DFT results

Compound; Space group; System; Method; Remark; Result; experiment
KEuPSe4; P21/m; -; vdW-DF-cx; -; "unit cell dimension a 6.690 Å; lattice constant b 6.851 Å; cell parameter along the c axis 9.050 Å; crystallographic angle β 108.46 deg"; a = 6.847, b = 6.952, c = 9.044 Å (crystal structure refinement, on the paper's own axes)
C15 CaAl₂; -; -; DFT (PBEsol); -; V/N 20.9 Å³/atom; volume 21.49 Å³/atom (diffraction)
hexagonal close-packed Tb; -; -; revPBE; -; "unit cell dimension a 3.679 Å; cell parameter along the c axis 5.729 Å"; a = 3.6, c = 5.69 Å (hcp, 298 K)
NbSe3; P21/m; -; BEEF-vdW; -; B_0 24 GPa; -
CuSiO₃·H₂O dioptase; -; -; vdW-DF3-opt2; -; "polycrystalline shear modulus G 39.5 GPa; polycrystalline Young's modulus E 104 GPa; ν_iso 0.312; single-crystal elastic constant C11 148 GPa; single-crystal elastic constant C12 69.4 GPa; single-crystal elastic constant C13 58.3 GPa"; -
wolframite-type MnWO₄; -; -; B3LYP; of the electrons alone, at long wavelengths; "n 2.17; refractive index anisotropy (Δn) 0.164"; refractive index 2.22 (huebnerite, at 589 nm), size of the birefringence 0.13 (hübnerite, single crystal, at 589 nm)
rock-salt CsF; Fm-3m; -; r²SCAN0; -; static relative permittivity 8.1; static permittivity 8.108 (300 K)
tetragonal BiOBr; -; on the r2SCAN+rVV10 structure; PBE0; -; calculated VBM–CBM gap 3.72 eV; band gap 2.87 eV
B2 CsBr; -; -; r²SCAN0; -; Debye temperature 142 K; Debye temperature 119 K
permingeatite (Cu₃SbSe₄); -; -; vdW-DF3-opt2; -; "unit cell dimension a 5.684 Å; cell parameter along the c axis 11.337 Å"; a = 5.654, c = 11.256 Å (tetragonal)
L12 LuPd₃; -; -; DFT-LDA; -; formation energy from the elements -0.92 eV per atom; -
vacancy-ordered double perovskite Cs₂TeBr₆; -; on the r2SCAN+rVV10 structure; G0W0@PBE; -; calculated smallest direct band-gap energy E_g,dir 3.59 eV; -
CeMoO₄Cl; Pc; -; HSE06 hybrid DFT; -; calculated VBM–CBM gap 2.96 eV; -
Ni3V2O8; Cmce; -; DFT (PBEsol); -; Ni spin magnetic moment m_s 1.42 Bohr magnetons; ordered moment 2.28 μB (single crystal, for Ni, 0.1 K, single-crystal neutron diffraction)
Fe₂As; P4/nmm; -; rev-vdW-DF2; -; "polycrystalline shear modulus G 39.7 GPa; polycrystalline Young's modulus E 110 GPa; ν_iso 0.381; single-crystal elastic constant C11 203 GPa; single-crystal elastic constant C12 95.0 GPa; single-crystal elastic constant C13 134 GPa"; -
zinc-blende GaAs; F-43m; -; r²SCAN+D3; -; Γ-point TO mode frequency 270 cm^-1; zone-centre TO phonon 266 cm⁻¹ (infrared absorption maximum)